Computed values

crystal; space group; system; functional; remark; result; experiment
BiSbSeTe2; -; 2D sheet; HSE06@PBE; -; computed direct gap E_g,dir 1.346 eV; -
Bi2SSe2; -; sheet; HSE06+D3(BJ); -; computed E_g 1.55 eV; -
yttrium orthoniobate; P21; -; PBE; -; directionally averaged hole effective mass (harmonic mean) 2.013 m0; -
Sn2Ge2TeSSe2; Pm; 3:3 superlattice; rev-vdW-DF2; -; volume per atom 26.0 Å^3/atom; -
InGaSSe; -; sheet, two layers, parallel, Se over a hollow; PBE+D3(BJ); -; interlayer binding energy of the bilayer 0.294 J/m^2; -
zirconium(IV) sulfide; -; 2D sheet, bilayer, one layer rotated by 180°, S over deeper-lying S; r2SCAN; -; ionization potential (IP) 6.67 eV; -
hcp Ru; P63/mmc; -; PW91; -; volume per atom 13.8 Å^3/atom; volume 13.55 Å³/atom (diffraction)
tin(IV) sulfide; -; 2D sheet, 180°-twisted bilayer, S-on-Sn stacking; PBEsol; -; computed E_g 1.37 eV; -
CdInAlS4; -; sheet, two layers, parallel, S over S; r²SCAN+rVV10; doubtful; ionization potential (IP) 5.26 eV; -
AlGaPAs; P-4m2; 2:2 superlattice; GLLB-SC; -; conduction-band effective mass 0.31 m0; -
ordered InSe0.5S0.5; -; 2D sheet, 180°-twisted bilayer, Se-on-S stacking; LDA; doubtful; CBM depth below vacuum 5.23 eV; -
Cd2SeSO8; Amm2; 1 + 1 superlattice; MACE-MPA-0 (machine-learned potential); -; ΔH_f -1.29 eV atom⁻¹; -
SnPbGe2P2As2; Cm; 2:2 superlattice; PET-OMat-S (machine-learned potential); -; volume per atom 22.5 Å^3/atom; -
Sc2TaVAl2As2; Pm; 2:2 superlattice; PBE; -; ΔH_f -0.43 eV atom⁻¹; -
CoCuP4; P-1; -; PBEsol; -; D(E) averaged from about 0.4 eV below to about 0.4 eV above E_F 0.224 states/eV per atom; -
NaSbSe2; Pmmn; -; r2SCAN; -; "ρ 4.911 g/cm^3; average nearest-neighbor distance 2.839 Å; unit cell dimension a 4.109 Å; b 5.768 Å; lattice constant c 8.636 Å; average nearest-neighbor distance around Na (CN = 6) 3.007 Å"; NaSbSe2 (β, NaCl type, high-temperature modification, Fm-3m): density 4.73 g/cm³ (X-ray density)